Relaxed structures from a DFT study of Ce on Ti's site in PbTiO3 (P4mm)

They can include metastable forms and reference structures, such as a clean host or a free molecule. Learned potentials proposed many of the starting structures, and made any amorphous part.

A periodic cell (CeO36Pb12Ti11, charge -1, net moment 1 μB), relaxed in DD-RSH-CAM with forces of up to 0.12 eV/Å left:
60
Lattice="7.6846 -3.8423 4.4826 3.8423 7.6846 -4.4826 -3.8423 7.6846 4.4826" pbc="T T T"
O 3.813 5.711 -2.858
Ti 5.748 5.712 -2.401
O 1.928 5.831 -0.697
O 5.743 5.782 -0.683
O 1.934 9.572 -0.664
O 1.945 1.947 -0.627
Pb 7.689 3.824 0.075
Pb 11.456 3.789 0.054
Pb -0.046 3.871 0.099
Pb 3.86 3.87 0.107
Pb -0.029 7.682 0.137
Pb -0.04 11.519 0.097
Pb 3.85 7.679 0.218
Pb 7.664 7.694 0.22
Pb 3.858 11.511 0.213
O 1.909 -0.204 1.492
O -0.209 1.912 1.497
O 4.04 1.922 1.534
O 1.927 4.049 1.524
O 7.697 1.899 1.617
O 9.557 3.82 1.611
O 1.911 11.49 1.642
O 5.798 -0.02 1.661
O 5.804 3.86 1.665
O -0.014 5.8 1.681
O 3.864 5.803 1.687
O 7.655 5.769 1.657
O 1.918 7.698 1.654
O -0.012 9.595 1.676
O 5.779 7.636 1.787
O 3.799 9.593 1.755
Ti 5.817 1.925 2.107
Ti 9.607 1.926 2.085
Ti 9.548 5.746 2.102
Ti 1.912 5.805 2.137
Ti 1.907 9.601 2.138
Ti 5.762 9.593 2.076
Ti 5.756 5.734 2.174
Ce 1.902 1.908 2.337
O 5.78 1.927 3.831
O 1.936 9.605 3.841
O 5.684 -1.865 3.861
O -1.869 5.662 3.883
O 1.919 5.734 3.854
O 5.771 5.706 3.891
O 5.758 9.592 3.853
O 1.949 1.924 4.516
Pb 0.031 7.659 4.591
Pb 3.87 7.676 4.605
Pb 3.839 3.828 4.752
O 5.73 0.019 6.148
O 0.015 5.716 6.142
O 5.746 7.665 6.145
O 5.76 3.84 6.206
O 3.848 5.748 6.194
O 3.89 1.931 6.283
O 1.928 3.88 6.279
Ti 1.906 5.785 6.639
Ti 5.768 5.765 6.635
Ti 5.782 1.898 6.663

A periodic cell (CeO36Pb12Ti11, charge +2), relaxed in HSE06 with forces of up to 0.14 eV/Å left:
60
Lattice="7.6846 -3.8423 4.4826 3.8423 7.6846 -4.4826 -3.8423 7.6846 4.4826" pbc="T T T"
O 3.851 5.766 -2.803
Ti 5.814 5.778 -2.456
O 6.056 6.034 -0.728
O 1.935 5.813 -0.613
O 1.877 9.574 -0.594
O 1.955 2.015 -0.55
Pb 3.881 3.899 0.01
Pb 7.627 3.828 0.086
Pb 3.884 7.649 0.141
Pb -0.029 11.501 0.139
Pb 3.843 11.553 0.131
Pb -0.013 7.73 0.152
Pb 7.635 7.601 0.376
O 1.928 -0.12 1.377
O 3.997 1.939 1.399
O 5.754 -0.007 1.545
O 2.002 3.979 1.55
O -0.183 1.978 1.581
O 9.545 3.846 1.646
O 7.631 5.784 1.645
O 1.901 7.687 1.627
O 3.891 9.54 1.624
O 7.673 1.891 1.719
O 5.781 3.857 1.723
O -0.041 5.718 1.675
O 3.883 5.835 1.655
O 0.004 9.608 1.712
O 1.997 11.525 1.653
O 5.85 7.649 1.802
Ce 1.955 1.899 2.058
Ti 5.778 1.901 2.107
Ti 9.591 1.923 2.144
Ti 1.922 5.801 2.096
Ti 1.959 9.609 2.08
Ti 5.707 5.71 2.239
Ti 9.547 5.699 2.155
Ti 5.759 9.617 2.197
O 5.324 -1.534 3.82
O 5.575 1.725 3.835
O 1.948 5.76 3.83
O 2.034 9.605 3.804
O -1.874 5.631 3.907
O 5.712 9.616 3.938
O 5.721 5.709 3.976
O 2.53 1.359 4.073
Pb 0.114 7.667 4.366
Pb 7.549 0.1 4.501
Pb 7.587 11.409 4.527
Pb 3.866 7.683 4.589
Pb 3.849 3.848 4.746
O 0.022 5.753 5.95
O 5.58 0.009 6.076
O 1.884 3.856 6.248
O 5.762 7.686 6.2
O 3.842 1.966 6.334
O 5.752 3.848 6.257
O 3.804 5.764 6.302
Ti 1.84 5.855 6.592
Ti 5.757 1.939 6.671
Ti 5.741 5.802 6.679

A periodic cell (CeO36Pb12Ti11), relaxed in HSE06 with forces of up to 0.25 eV/Å left:
60
Lattice="7.6846 -3.8423 4.4826 3.8423 7.6846 -4.4826 -3.8423 7.6846 4.4826" pbc="T T T"
O 3.822 5.733 -2.828
Ti 5.755 5.716 -2.378
O 1.927 5.822 -0.625
O 5.745 5.758 -0.637
O 1.912 9.592 -0.623
O 1.939 1.937 -0.549
Pb 11.446 3.776 0.042
Pb 7.693 3.835 0.076
Pb 3.899 3.907 0.071
Pb -0.029 7.708 0.129
Pb -0.036 11.507 0.103
Pb 3.836 7.689 0.172
Pb 7.682 7.685 0.172
Pb 3.844 11.52 0.169
O 1.919 -0.138 1.566
O -0.141 1.921 1.579
O 3.983 1.922 1.584
O 7.702 1.906 1.645
O 9.577 3.83 1.641
O 1.922 3.99 1.578
O 5.789 -0.011 1.673
O 5.79 3.857 1.669
O -0.011 5.79 1.687
O 3.854 5.789 1.683
O 7.665 5.772 1.659
O 1.916 7.703 1.672
O 5.774 7.661 1.729
O -0.012 9.602 1.71
O 3.819 9.604 1.714
O 1.911 11.505 1.659
Ti 5.822 1.928 2.116
Ti 9.611 1.93 2.131
Ti 1.918 5.814 2.138
Ti 9.549 5.756 2.122
Ti 1.916 9.608 2.149
Ti 5.764 9.601 2.077
Ce 1.918 1.921 2.221
Ti 5.757 5.752 2.158
O 5.777 9.608 3.843
O 5.714 -1.895 3.882
O 5.799 1.926 3.862
O -1.901 5.699 3.898
O 5.771 5.738 3.895
O 1.921 5.77 3.879
O 1.95 9.611 3.877
O 1.926 1.921 4.279
Pb 7.614 0.064 4.552
Pb 0.06 7.629 4.559
Pb 3.879 7.67 4.604
Pb 3.861 3.86 4.693
O 5.741 0.015 6.149
O 0.009 5.732 6.149
O 3.869 1.931 6.212
O 1.933 3.865 6.217
O 5.756 3.85 6.211
O 3.854 5.752 6.201
O 5.753 7.674 6.184
Ti 1.916 5.776 6.636
Ti 5.771 1.912 6.655
Ti 5.768 5.771 6.682

A periodic cell (CeO36Pb12Ti11, charge -1, atomic moments summing to 0.9 μB), relaxed in HSE06 with forces of up to 0.20 eV/Å left:
60
Lattice="7.6846 -3.8423 4.4826 3.8423 7.6846 -4.4826 -3.8423 7.6846 4.4826" pbc="T T T"
O 3.82 5.715 -2.852
Ti 5.753 5.72 -2.394
O 1.931 5.845 -0.671
O 5.748 5.793 -0.651
O 1.941 1.943 -0.599
O 1.938 9.577 -0.634
Pb 11.464 3.796 0.04
Pb 7.69 3.828 0.059
Pb -0.05 3.875 0.07
Pb 3.869 3.879 0.074
Pb -0.027 7.685 0.116
Pb -0.035 11.516 0.084
Pb 3.859 7.692 0.184
Pb 7.655 7.7 0.187
Pb 3.86 11.498 0.186
O 1.916 -0.188 1.49
O -0.194 1.919 1.498
O 4.025 1.921 1.514
O 1.925 4.035 1.501
O 7.695 1.899 1.625
O 9.56 3.827 1.613
O 1.91 11.493 1.65
O 5.793 -0.018 1.659
O 5.8 3.857 1.662
O -0.01 5.793 1.676
O 3.862 5.798 1.684
O 7.655 5.769 1.66
O 1.916 7.693 1.657
O -0.013 9.593 1.68
O 5.778 7.637 1.797
O 3.802 9.592 1.761
Ti 5.809 1.926 2.105
Ti 9.609 1.932 2.085
Ti 9.552 5.75 2.108
Ti 1.916 5.798 2.136
Ti 1.907 9.599 2.141
Ti 5.76 9.592 2.086
Ti 5.753 5.731 2.181
Ce 1.916 1.917 2.314
O 5.676 -1.865 3.887
O 5.763 1.93 3.855
O -1.87 5.654 3.906
O 1.922 5.718 3.877
O 5.766 5.704 3.921
O 1.943 9.602 3.867
O 5.756 9.59 3.882
O 1.938 1.916 4.485
Pb 0.035 7.655 4.564
Pb 3.87 7.674 4.589
Pb 3.834 3.819 4.718
O 5.727 0.017 6.144
O 0.013 5.713 6.139
O 5.758 3.837 6.21
O 3.844 5.745 6.197
O 5.746 7.668 6.154
O 3.884 1.93 6.286
O 1.928 3.874 6.284
Ti 1.903 5.786 6.643
Ti 5.765 5.763 6.638
Ti 5.784 1.895 6.663

A periodic cell (CeO36Pb12Ti11, charge +2), relaxed in DD-RSH-CAM with forces of up to 0.19 eV/Å left:
60
Lattice="7.6846 -3.8423 4.4826 3.8423 7.6846 -4.4826 -3.8423 7.6846 4.4826" pbc="T T T"
O 3.851 5.769 -2.795
Ti 5.825 5.786 -2.448
O 6.107 6.087 -0.741
O 1.988 2.039 -0.574
O 1.941 5.811 -0.619
O 1.889 9.569 -0.615
Pb 3.863 3.887 0.035
Pb 7.626 3.826 0.108
Pb 0.003 7.739 0.149
Pb -0.017 11.512 0.148
Pb 3.841 11.557 0.147
Pb 3.88 7.65 0.163
Pb 7.635 7.613 0.369
O 1.921 -0.125 1.38
O 3.984 1.932 1.431
O 5.749 -0.011 1.543
O -0.186 1.959 1.589
O 9.541 3.84 1.647
O 1.985 3.975 1.557
O 7.629 5.783 1.63
O 1.907 7.693 1.623
O 7.672 1.877 1.738
O 5.785 3.849 1.736
O -0.042 5.73 1.658
O 3.884 5.833 1.665
O 3.884 9.538 1.651
O 0.013 9.608 1.686
O 1.996 11.524 1.673
O 5.857 7.649 1.792
Ce 1.948 1.891 2.091
Ti 5.769 1.891 2.104
Ti 9.593 1.922 2.148
Ti 9.544 5.703 2.144
Ti 1.917 5.797 2.092
Ti 1.96 9.611 2.099
Ti 5.716 5.714 2.239
Ti 5.761 9.615 2.183
O 5.328 -1.512 3.8
O 5.552 1.687 3.817
O 1.92 5.745 3.817
O 2.004 9.594 3.818
O -1.887 5.619 3.879
O 5.724 9.616 3.913
O 5.722 5.713 3.97
O 2.497 1.364 4.098
Pb 0.109 7.67 4.381
Pb 7.553 0.093 4.51
Pb 7.59 11.397 4.546
Pb 3.877 7.69 4.601
Pb 3.857 3.866 4.755
O 0.015 5.742 5.948
O 5.575 0 6.072
O 5.751 3.852 6.234
O 5.775 7.692 6.182
O 3.841 1.946 6.305
O 1.883 3.857 6.253
O 3.812 5.782 6.29
Ti 1.841 5.858 6.588
Ti 5.755 1.937 6.651
Ti 5.756 5.809 6.665

A periodic cell (CeO36Pb12Ti11), relaxed in DD-RSH-CAM with forces of up to 0.10 eV/Å left:
60
Lattice="7.6846 -3.8423 4.4826 3.8423 7.6846 -4.4826 -3.8423 7.6846 4.4826" pbc="T T T"
O 3.817 5.722 -2.836
Ti 5.749 5.704 -2.375
O 1.909 1.917 -0.559
O 5.734 5.728 -0.644
O 1.929 5.822 -0.629
O 1.891 9.569 -0.62
Pb 7.697 3.828 0.086
Pb 11.443 3.778 0.072
Pb -0.076 3.905 0.098
Pb 3.9 3.906 0.079
Pb -0.021 7.703 0.141
Pb -0.045 11.502 0.122
Pb 3.841 7.688 0.172
Pb 7.695 7.692 0.181
Pb 3.847 11.529 0.175
O 1.902 -0.15 1.6
O -0.159 1.919 1.605
O 3.992 1.924 1.559
O 1.927 4.004 1.574
O 7.665 5.77 1.646
O 5.782 -0.015 1.661
O 7.707 1.913 1.652
O 9.579 3.829 1.661
O 5.793 3.861 1.654
O -0.014 5.798 1.702
O 3.86 5.802 1.674
O 1.935 7.705 1.677
O 5.779 7.668 1.713
O -0.014 9.588 1.71
O 3.824 9.612 1.696
O 1.909 11.499 1.65
Ti 5.82 1.926 2.108
Ti 9.61 1.927 2.137
Ti 1.919 5.817 2.144
Ti 5.764 5.759 2.142
Ti 9.54 5.752 2.137
Ti 1.923 9.606 2.143
Ti 5.766 9.604 2.067
Ce 1.92 1.929 2.232
O 5.772 1.908 3.844
O 5.744 9.599 3.825
O 5.734 -1.876 3.864
O -1.904 5.731 3.895
O 1.917 5.766 3.877
O 5.797 5.756 3.867
O 1.971 9.616 3.86
O 1.947 1.945 4.272
Pb 0.05 7.625 4.573
Pb 3.888 7.678 4.615
Pb 3.868 3.86 4.696
O 0.008 5.723 6.15
O 5.742 0.017 6.167
O 3.873 1.936 6.218
O 1.937 3.868 6.208
O 5.757 3.85 6.198
O 3.86 5.749 6.196
O 5.748 7.668 6.196
Ti 1.923 5.778 6.626
Ti 5.769 1.92 6.659
Ti 5.766 5.762 6.682

A periodic cell (CeO36Pb12Ti11, charge -1, atomic moments summing to 1 μB), relaxed in DD-RSH-CAM with forces of up to 0.10 eV/Å left:
60
Lattice="7.6846 -3.8423 4.4826 3.8423 7.6846 -4.4826 -3.8423 7.6846 4.4826" pbc="T T T"
O 3.813 5.717 -2.855
Ti 5.745 5.706 -2.398
O 1.926 5.834 -0.669
O 5.72 5.76 -0.665
O 1.92 1.912 -0.611
O 1.905 9.555 -0.632
Pb 7.696 3.82 0.06
Pb 11.467 3.806 0.063
Pb -0.045 3.859 0.109
Pb 3.865 3.883 0.09
Pb -0.022 7.686 0.129
Pb -0.049 11.524 0.089
Pb 3.85 7.685 0.204
Pb 7.677 7.696 0.212
Pb 3.861 11.518 0.205
O 1.924 -0.209 1.494
O -0.208 1.908 1.539
O 4.036 1.911 1.504
O 1.921 4.042 1.532
O 5.79 -0.022 1.638
O 7.7 1.9 1.608
O 9.554 3.823 1.627
O 5.798 3.859 1.648
O 7.655 5.763 1.64
O 1.899 11.49 1.633
O -0.018 5.806 1.698
O 3.865 5.81 1.677
O 1.928 7.702 1.655
O -0.017 9.585 1.681
O 3.802 9.606 1.74
O 5.792 7.645 1.784
Ti 5.813 1.921 2.093
Ti 9.606 1.929 2.095
Ti 9.543 5.743 2.119
Ti 1.914 5.802 2.14
Ti 1.909 9.604 2.131
Ti 5.762 9.599 2.075
Ti 5.761 5.738 2.158
Ce 1.93 1.899 2.332
O 5.744 1.91 3.831
O 1.963 9.616 3.847
O 5.705 -1.823 3.868
O -1.89 5.668 3.899
O 1.926 5.726 3.873
O 5.789 5.71 3.889
O 5.732 9.584 3.868
O 1.929 1.942 4.51
Pb 0.036 7.645 4.566
Pb 3.888 7.69 4.585
Pb 3.84 3.833 4.734
O 0.016 5.704 6.147
O 5.733 0.018 6.161
O 5.755 3.838 6.193
O 3.854 5.751 6.182
O 5.753 7.666 6.159
O 3.884 1.924 6.273
O 1.939 3.881 6.304
Ti 1.917 5.791 6.632
Ti 5.764 5.759 6.636
Ti 5.777 1.901 6.665
